Calculated properties

Within PBE+D3, In$_2$GaP$_3$ (space group Cm) is found to have a calculated smallest direct gap of 0.783 eV.
LuGa$_3$O$_6$ (space group Cm) was studied in DFT-PBE, where its calculated smallest direct gap equals 2.357 eV.
WO2 (space group P21/c) was studied in DFT-r2SCAN, where its volume equals 10 Å³ per atom. Measurements on it find a volume of 11.09 Å³/atom (diffraction).
Ba$_3$HfTi$_2$O$_9$ (space group Cmm2) was studied in DFT-PBEsol, where its shear modulus (Hill average) equals 96.09 GPa and its Young's modulus (Hill average) equals 237.1 GPa.
Within DFT-HSE06, ordered GeS$_{1.75}$Se$_{0.25}$ (space group R3m) (constrained to the Sn$_4$S$_7$Se lattice) is found to have a calculated band gap of 1.0 eV.
MgSn$_5$O$_6$ (space group P4mm) was studied in PBE+D3(BJ), where its mean electron mass equals 0.34 electron masses.
Within DFT-PBEsol, KYO$_2$ (space group R-3m) is found to have a lowest optical phonon at the zone centre (negative if imaginary) of 106.7 cm⁻¹.
ordered Zr$_{0.5}$Hf$_{0.5}$O$_2$ (space group P-4m2) (uniaxial strain ε = +3.6% along [110]) was studied in DFT-PBE, where its mean transverse strain equals -0.605 %.
rock-salt LiBr (space group Fm-3m) was studied in DFT-HSE06, where its calculated band gap equals 6.0 eV. When it is measured, the band gap is 7.95 eV (NaCl structure).
GeSSe (space group P3m1) was studied in MS2 (remark: doubtful: the gap is so narrow that the bands may be inverted), where its mean electron mass equals 0.33 electron masses.
Within HSE06@PBE, PF$_4$Cl (space group P4/nmm) is found to have a calculated smallest direct gap of 4.291 eV.
ordered Ba$_{0.5}$Sr$_{0.5}$Hf$_{0.5}$Ti$_{0.5}$O$_3$ (space group F-43m) (biaxially strained by +3.6% in the (110) plane) was studied in DFT-PBE, where its energy relative to the unstrained cell equals 26.25 meV/atom and its mean in-plane stress, positive in tension equals 7.694 GPa.